Simulation summary

| Crystal | Space group | Case | Functional | Remark | Result | experiment |
|---|---|---|---|---|---|---|
| TiWMoHfO$_8$ | Pmmm | (100) in-plane biaxial strain of -2% | DFT (PBE) | doubtful | net spin moment 0.00 μB/atom | - |
| LuYHg6 | R-3m | - | r2SCAN meta-GGA | doubtful: it includes the strain energy of another functional's geometry | E$_f$ -0.32 eV atom⁻¹ | - |
| MoHfGaAlO$_8$ | Cm | (010) in-plane biaxial strain of -1.2% | vdW-DF-C09 | doubtful | CBM effective mass 1.49 m0 | - |
| Ti$_2$SrBaO$_6$ | Amm2 | - | DFT (PBEsol) | - | lattice parameter a 3.928 Å; lattice constant b 7.867 Å; c-axis lattice parameter 7.971 Å; ρ 5.619 g/cm^3; mean nearest-neighbour distance 2.080 Å | - |
| Si$_3$P$_4$ | P31c | - | PET-MAD-S 1.6 (machine-learned potential) | - | elastic stiffness coefficient c$_{44}$ 32.48 GPa | - |
| Y3In2Al2GaN8 | Cm | +2.4% uniaxial strain along [100], other dimensions held | r2SCAN meta-GGA | - | hole effective mass (harmonic mean over directions) 1.351 m0; strain-induced change in total energy 6.806 meV/atom; uniaxial normal stress (compression negative) 7.317 GPa | - |
| CuCo | R-3m | - | MEAM (force field) | without LO-TO splitting | maximum zone-center phonon frequency (no LO-TO splitting) 231 1/cm | - |
| CoNiSi4 | P4/mmm | at 3 GPa | DFT-LDA | - | computed bandgap energy 0.00 eV | - |
| CuAu-I ordered GaInAs2 | P-4m2 | -1% biaxial strain in the (001) plane | r2SCAN0 | - | computed E$_g$^dir 1.627 eV | Ga0.5In0.5As (alloy, F-43m): band gap = 0.72 eV (polycrystal, 300 K, direct, n = 5e16 to 2.5e18 cm-3, photoconductivity) |
| NiAs-type MoN | P63/mmc | +1% biaxial strain in the (0001) plane | DFT (PBEsol) | - | out-of-plane strain ε$_⊥$ for the (0001) orientation -0.578 % | - |
| Pb$_2$SbAuTe$_5$ | P3m1 | - | DFT-LDA | - | DOS near E$_F$ (about ±0.2 eV) 0.650 states/eV per atom | - |
| AuB$_3$Sb$_3$ | Pm | - | revPBE | - | DOS near E$_F$ (about ±0.2 eV) 0.372 states/eV per atom | - |
| Ga$_2$SbPSe$_6$ | - | 2D slab | revPBE | doubtful | electron affinity χ 4.30 eV | - |
| Sn$_5$Cu$_6$ | C2/c | (001) in-plane biaxial strain of +1% | DFT (PBEsol) | - | volume 17.6 Å^3/atom | unstrained Sn5Cu6 (C2/c): volume = 17.78 Å³/atom (diffraction) |
| ScCuSiO$_4$ | I2$_1$2$_1$2$_1$ | under 3 GPa | MACE-MPA-0 (machine-learned potential) | - | volume 11.8 Å^3/atom | - |
| Ga$_2$SeS | P6$_3$mc | - | PBE+D3(BJ) | - | E$_f$ -0.63 eV atom⁻¹ | - |
| lonsdaleite Ge | - | +3% [11-20] uniaxial strain | GFN1-xTB (tight binding) | - | volume 24.6 Å^3/atom | unstrained Ge (Fd-3m): volume = 22.63 Å³/atom (298 K, diffraction) |
| SnMgS$_2$ | - | 2D slab, uniaxial Δa/a$_0$ = +2%, with a the shortest lattice vector | r2SCAN meta-GGA | - | mean nearest-neighbour distance 2.474 Å; separation of the outermost nuclei along the surface normal 4.691 Å; shortest bond length from Mg to its first coordination sphere 2.319 Å; longest Mg bond length in the first coordination shell 2.322 Å; in-plane lateral strain -1.311 % | - |
| Ru$_2$SrBaO$_6$ | Imm2 | - | DFT (PBE) | - | lattice parameter a 5.663 Å; lattice constant b 7.997 Å; c-axis lattice parameter 5.704 Å; ρ 6.726 g/cm^3; mean nearest-neighbour distance 2.132 Å | - |
| Zn$_2$MgO$_3$ | Cc | -1.5% [001] uniaxial strain | rigid-ion Morse (force field) | - | strain-induced change in total energy 0.766 meV/atom; uniaxial normal stress (compression negative) -1.380 GPa | - |
| SnCd$_2$MgO$_4$ | P3m1 | - | DFT-LDA | - | DOS near E$_F$ (about ±0.2 eV) 0.073 states/eV per atom | - |
| SnSi$_7$ | P3m1 | (0001) in-plane biaxial strain of -1% | GFN1-xTB (tight binding) | - | DOS near E$_F$ (about ±0.2 eV) 0.098 states/eV per atom; strain-induced change in total energy 2.570 meV/atom; average in-plane normal stress (+ tensile, − compressive) -1.597 GPa | - |
| Sn$_2$Ru | I4/mcm | under 5 GPa | r2SCAN meta-GGA | - | DOS near E$_F$ (about ±0.2 eV) 0.574 states/eV per atom | - |
| cubic double perovskite OsCaBa$_2$O$_6$ | - | under 12 GPa | TPSS | - | DOS near E$_F$ (about ±0.2 eV) 0.451 states/eV per atom; spin polarization ratio near the Fermi energy 80.54 %; largest atomic spin magnetic moment 1.261 μB | - |
| SnAl2 | Immm | -0.8% biaxial strain in the (010) plane | DFT (PBE) | - | DOS near E$_F$ (about ±0.2 eV) 0.448 states/eV per atom; average Fermi velocity 13.93 10⁵ m/s; average in-plane normal stress (+ tensile, − compressive) -1.010 GPa | - |
| TiZrSe$_2$Te$_2$ | - | 2D slab, in-plane ε$_{xx}$ = ε$_{yy}$ = +0.75% | DFT (PBE) | - | strain-induced change in total energy 1.004 meV/atom; mean in-plane 2D stress (positive = tensile) 0.527 N/m | - |
| 8H-ZnS | P6$_3$mc | -4.5% biaxial strain parallel to (0001), zero out-of-plane strain | DFT (PBEsol) | - | mean nearest-neighbour distance 2.251 Å; shortest bond length from S to its first coordination sphere 2.250 Å; longest S bond length in the first coordination shell 2.260 Å | - |
| BiSb$_3$Te$_6$ | - | 2D slab | HSE06@PBE | - | electron affinity χ 4.02 eV | - |
| Ta2TiSi6 | C222 | - | DFT (PBEsol) | - | DOS near E$_F$ (about ±0.2 eV) 0.243 states/eV per atom | - |
| Ga$_4$Se$_3$S | - | 2D slab, in-plane ε$_{xx}$ = ε$_{yy}$ = -0.5% | DFT (PBEsol) | - | strain-induced change in total energy 0.598 meV/atom; mean in-plane 2D stress (positive = tensile) -0.500 N/m | - |
| VMg$_7$ | Fm-3m | - | MACE-MPA-0 (machine-learned potential) | not the ground state | bulk modulus B$_0$ 41 GPa | - |
| GaInSb$_2$ | P3m1 | - | DFT (PBE) | - | bulk modulus B$_0$ 39 GPa | - |